Computed values

YAgSSe [Cmm2] | r2SCAN+SOC | calculated bandgap energy 1.3 eV
CaAg2P [Cm] | PBEsol | average Ag-site bond length (2 nearest neighbors) 2.405 Å
SrIrFeB2 [I-4m2] | MACE-MPA-0 (machine-learned potential) | average volume per atom 16 Å³ per atom
La4N2S3 [C2/c] | HSE06 (remark: without LO-TO splitting) | highest phonon wavenumber at q = 0 (without LO–TO splitting) 550 1/cm
Pd9MgZn2 [P-3m1] | r2SCAN+SOC | density of electronic states g(E) within roughly 0.4 eV on either side of the Fermi level 0.821 states/eV per atom | alloy formation enthalpy from the Pm-3m parent compounds Pd3Zn and Pd3Mg 2.429 meV/atom
BaSrCd4Ag2Zn2 [Amm2] | r2SCAN | bulk modulus K 47 GPa
Au2Zn4GeSi [P-6m2] | SOGGA | average volume per atom 16 Å³ per atom
LaSc2Cu [P4mm], constrained to the LaY2Cu lattice | r2SCAN | average nearest-neighbor distance 3.138 Å | mean distance between the Sc site and its first-shell neighbors 3.462 Å
YGaTe2 [Amm2] | PET-MAD-S 1.6 (machine-learned potential) (remark: without LO-TO splitting) | highest phonon wavenumber at q = 0 (without LO–TO splitting) 191 1/cm
Sc2RuIr [Fm-3m] | PET-OMAD-S (machine-learned potential) | bulk modulus K 154 GPa
LaRhAs [I4_1md], (001) biaxial strain, ε = -0.75% | r2SCAN | average volume per atom 22 Å³ per atom; vs lab value: unstrained LaRhAs (I41md): volume 21.84 Å³/atom (diffraction)
BaScIn2 [P4/mmm] | OFR2 (remark: doubtful: it includes the strain energy of another functional's geometry) | formation energy from the elements -0.5 eV/atom